| Formula | Symmetry | Case | Functional | Remark | Result | observed |
|---|---|---|---|---|---|---|
| Sn$_3$InLu$_2$O$_6$ | C2/m, #12 | - | SevenNet-l3i5 (machine-learned potential) | - | cell volume per atom 16 Å3/atom | - |
| Zn$_4$AuHf | P6/mmm, #191 | - | SevenNet-0 (machine-learned potential) | - | cell volume per atom 16 Å3/atom | - |
| AlAgGe | F$\bar{4}$3m, #216 | - | PET-OMAD-S (machine-learned potential) | - | elastic tensor component C$_{11}$ 78.00 GPa; elastic tensor component C$_{12}$ 75.99 GPa; elastic tensor component C$_{44}$ -13.17 GPa | - |
| GaIn$_4$As$_3$Sb$_2$ | R3m, #160 | +1.5% (11$\bar{2}$0) biaxial strain | PET-OMAD-S (machine-learned potential) | - | ΔE vs. the undeformed cell 3.783 meV atom⁻¹; mean in-plane stress σ$_∥$ (positive = tensile) 1.344 GPa | - |
| ordered Ta$_{0.5}$Nb$_{0.5}$Al$_3$ | P4/mmm, #123 | - | BEEF-vdW | - | near-Fermi-level density of states (DOS, window half-width ≈ 0.2 eV) 0.783 states/eV per atom | - |
| Mg3In2O6 | R3m | - | GW (G₀W₀@HSE06) | - | calculated E$_g$^dir 3.707 eV | - |
| niobium oxide dibromide (NbOBr$_2$) | C2, #5 | - | r2SCAN+D3(BJ) | - | ΔH$_f$ -1.9 eV per atom | - |
| BaAgBiSeS2 | Pm | - | r²SCAN | - | cell volume per atom 27 Å3/atom | - |
| RuHfTi$_4$ | P4/mmm, #123 | - | HSE06 | - | near-Fermi-level density of states (DOS, window half-width ≈ 0.2 eV) 0.765 states/eV per atom; Voigt–Reuss–Hill shear modulus 75.64 GPa; isotropic Young's modulus in the Voigt–Reuss–Hill (VRH) scheme 192.0 GPa; elastic tensor component C$_{11}$ 283.6 GPa; elastic tensor component C$_{12}$ 58.99 GPa; elastic tensor component C$_{13}$ 97.48 GPa | - |
| AlInAu$_2$S$_2$Se$_2$ | C2, #5 | (010) biaxial strain, ε$_∥$ = -3%, ε$_⊥$ = 0 | LMBJ | - | calculated E$_g$^dir 2.528 eV | - |
| MoCdSrBaO$_6$ | F$\bar{4}$3m, #216 | - | HSE06 | - | cell volume per atom 14 Å3/atom | - |
| Sn$_2$ZrS$_4$Se$_2$ | P3m1, #156 | - | DD-RSH-CAM | - | calculated E$_g$ 1.5 eV | - |
| SbAsS2F2 | Pmn21 | - | rVV10 | - | frequency of the lowest Γ-point optical mode (negative values denote imaginary frequencies) -147.1 cm⁻¹ | - |
| SnCu$_2$ | P$\bar{3}$m1, #164 | - | PBEsol+D3 | - | ΔH$_f$ 0.1 eV per atom | - |
| RuTi$_2$NbN$_4$ | P3m1, #156 | - | GGA-PBEsol | doubtful | ρ(300 K) 132 μΩ·cm | - |
| TiZrGe$_2$O$_8$ | C222, #21 | - | r²SCAN | - | ΔH$_f$ -2.6 eV per atom | - |
| Al$_2$CuW$_3$ | P2/m, #10 | - | r²SCAN | - | mean distance between the tungsten site and the 12 closest atoms 2.761 Å | - |
| BiLa$_2$O$_2$ | I4/mmm, #139 | -1.6% (001) biaxial strain | HSE06 | - | near-Fermi-level density of states (DOS, window half-width ≈ 0.2 eV) 0.119 states/eV per atom; ΔE vs. the undeformed cell 5.517 meV atom⁻¹; mean in-plane stress σ$_∥$ (positive = tensile) -2.404 GPa | - |
| CuLaY$_2$ | P4mm, #99 | - | HSE06 | - | calculated E$_g$ 0.0 eV | - |
| infinite-layer CuSrO$_2$ | P4/mmm, #123 | -1.6% (001) biaxial strain | PET-OMAD-S (machine-learned potential) | without LO-TO splitting | ω$_{max}$(Γ) 573 cm⁻¹ | unstrained CuSrO2 (Cmcm): highest zone-centre phonon 580 cm⁻¹ (single crystal, polarized far-infrared reflectivity fit) |
| SnMn$_2$S$_4$ | Cmmm, #65 | - | HSE06 | - | frequency of the lowest Γ-point optical mode (negative values denote imaginary frequencies) 73.54 cm⁻¹ | - |
| YPt2Pd | P4/mmm | - | N12 | - | cell volume per atom 17 Å3/atom | - |
| NiMg$_2$N$_2$ | C2/m, #12 | - | HSE06 | doubtful | calculated E$_g$^dir 1.025 eV | - |
| VMo | Imma | on the lattice of NbMo | r²SCAN | - | frequency of the lowest Γ-point optical mode (negative values denote imaginary frequencies) 159.3 cm⁻¹; electron-phonon coupling strength λ 0.453; mean free path of electrons at 300 K 5.504 nm | - |